DFT results

Compound, Symmetry, Theory, Bulk modulus B [GPa], experimental value
cubic Nb₄C₃N, Pm3̄m, PET-OMat-S (machine-learned potential), 288, -
tetragonal FeLa₂O₄, I4/mmm, PET-OMat-S (machine-learned potential), 117, -
rhombohedral LiSbO₂, R3̄m, PBE+D3(BJ), 79, -
rhombohedral As₂Te₂Se, R3m, PBE+D3(BJ), 51, -
trigonal ordered Sn₀.₅Si₀.₅O₂, P3̄m1, MACE-MPA-0 (machine-learned potential), 90, -
gamma-indium sulfide, P3̄m1, PET-OMat-S+D3(BJ) (machine-learned potential), 41, "In2S3 (I41/amd): bulk modulus 63 GPa (powder, high-pressure X-ray diffraction)"
rhombohedral Li₄Au₂GePb, R3m, PET-OMAD-S (machine-learned potential), 60, -
Co6PbSb, P4/mmm, MACE-MPA-0 (machine-learned potential), 162, -